Computed values

formula, space group, system, method, remark, result, experimental value
hexagonal MnRu2Sr3O9, P63mc, -, PBE+U, -, maximum site-projected spin moment 4.260 Bohr magnetons, -
tetragonal HgMnRbCsF6, P4/nmm, -, DFT-r2SCAN, -, maximum site-projected spin moment 2.617 Bohr magnetons, -
tetragonal potassium trifluoronickelate, I4/mcm, -, DFT-HSE06, not the ground state, maximum site-projected spin moment 1.821 Bohr magnetons, "KNiF3 (cubic, Pm-3m): ordered moment 2.2 μB (for Ni, 4.2 K)"
Bi2FeAlO6, R3, +1.5% biaxial strain in the (0001) plane, SCAN, -, maximum site-projected spin moment 4.097 Bohr magnetons, -
VSSe, -, "sheet, -0.5% biaxial strain in its plane", DFT-PBE, -, maximum site-projected spin moment 0.908 Bohr magnetons; strain energy 0.700 meV/atom; average in-plane stress (tensile positive) -0.607 N/m, -
rhombohedral AuCrO2, R-3m, pressurized to 10 GPa, DFT-PBEsol, doubtful, maximum site-projected spin moment 2.319 Bohr magnetons, -
monoclinic Mn2Ag6O7, P2/c, -, DFT-r2SCAN, -, maximum site-projected spin moment 3.120 Bohr magnetons, -
MnTe, P63/mmc, +0.75% shear strain between [0001] and [1-100], rSCAN, -, maximum site-projected spin moment 4.014 Bohr magnetons, "unstrained MnTe (NiAs type, P63/mmc): ordered moment 5 μB (for Mn)"
cubic cobaltosic oxide, -, pressurized to 4.5 GPa, DFT-PBE, -, maximum site-projected spin moment 2.262 Bohr magnetons, "Co3O4 (Fd-3m): ordered moment 3.26 μB (for Co²⁺ on the tetrahedral site, at 4.2 K, by neutron diffraction)"
Ba2NiO3F, P4/nmm, -, PBE+U, -, maximum site-projected spin moment 1.540 Bohr magnetons, -
tetragonal SbMnO3, I4mm, -, HSEsol, -, maximum site-projected spin moment 3.586 Bohr magnetons, -
orthorhombic Mn4Ag3KF12, Amm2, -, DFT-r2SCAN, -, maximum site-projected spin moment 4.600 Bohr magnetons, -
tetragonal Al5Cu3Co2, P4/mmm, -, DFT-r2SCAN, -, maximum site-projected spin moment 0.696 Bohr magnetons, -
trigonal lithium hexafluoromanganate(IV), P-31c, "uniaxial strain ∥ [0001]: +4.5%, transverse dimensions constant", DFT-PBE, -, maximum site-projected spin moment 2.722 Bohr magnetons; strain energy 2.521 meV/atom; uniaxial tensile stress (negative in compression) 2.405 GPa, -
rhombohedral Ti2MnCdO6, R3, "(0001) biaxial strain, ε = +1.5%", DFT (LDA), -, maximum site-projected spin moment 4.643 Bohr magnetons, -
monoclinic Cr2Ti4Ba3O15, C2, -, DFT-r2SCAN, -, maximum site-projected spin moment 1.990 Bohr magnetons, -
cubic MoLi3F6, Fm-3m, pressurized to 15 GPa, WC, -, maximum site-projected spin moment 2.375 Bohr magnetons, -
triclinic CoRu2Sr3O9, P-1, -, PBE+U, -, maximum site-projected spin moment 2.760 Bohr magnetons, -
tetragonal Cu2Pb3CdO6, P4mm, cell parameters taken from CdSn3Cu2O6, DFT-r2SCAN, doubtful, maximum site-projected spin moment 0.249 Bohr magnetons, -
cubic MnLiCs2C6N6, Fm-3m, -1% uniaxial deformation along [110], DFT-PBE, -, maximum site-projected spin moment 1.802 Bohr magnetons; strain energy 0.078 meV/atom; uniaxial tensile stress (negative in compression) -0.112 GPa, -
cubic V4GeS8, -, -, DFT-HSE06, -, maximum site-projected spin moment 1.260 Bohr magnetons, "ordered moment 0.5 μB (for V, neutron diffraction)"
HfVSe4, P2/m, +1.5% biaxial strain in the (100) plane, PBE+D3(BJ), -, maximum site-projected spin moment 1.265 Bohr magnetons; strain energy 3.729 meV/atom; avg. in-plane stress (+ = tension) 1.864 GPa, -
cubic perovskite VSrO3, -, in the ferromagnetic phase, DFT-PBEsol, doubtful, maximum site-projected spin moment 0.179 Bohr magnetons, -
Mn4SeTe3, P4mm, -, MS2, -, maximum site-projected spin moment 3.809 Bohr magnetons, -
hexagonal AlGaMn4O7, P63/mmc, -, PBE+U, -, maximum site-projected spin moment 4.550 Bohr magnetons, -
orthorhombic VAsBr, Cmmm, -, HSE03, "doubtful: differences from other cells or methods may come from unequal k-meshes, smearings or other settings", maximum site-projected spin moment 2.167 Bohr magnetons, -
CsLiCoF4, P4/mmm, at 1.5 GPa, DFT-r2SCAN, -, maximum site-projected spin moment 2.513 Bohr magnetons, -
beta-FeB4O7, -, -, DFT-r2SCAN, -, maximum site-projected spin moment 3.650 Bohr magnetons, -
α-bismuth iron oxide, -, pressurized to 3 GPa, DFT-PBEsol, -, maximum site-projected spin moment 3.881 Bohr magnetons, "BiFeO3 (rhombohedrally distorted perovskite, R3c) at ambient pressure: ordered moment 4.11 μB (single crystal, for Fe)"
CdMnO2, R-3m, +1.2% biaxial strain in the (0001) plane, DFT-r2SCAN, -, maximum site-projected spin moment 4.517 Bohr magnetons, -
monoclinic V2CrMn9O16, C2/m, -, DFT-r2SCAN, -, maximum site-projected spin moment 4.530 Bohr magnetons, -
monoclinic CrMoSi2, P21, "(001) biaxial strain, ε = -2.4%", DFT-PBE, doubtful, maximum site-projected spin moment 1.319 Bohr magnetons, -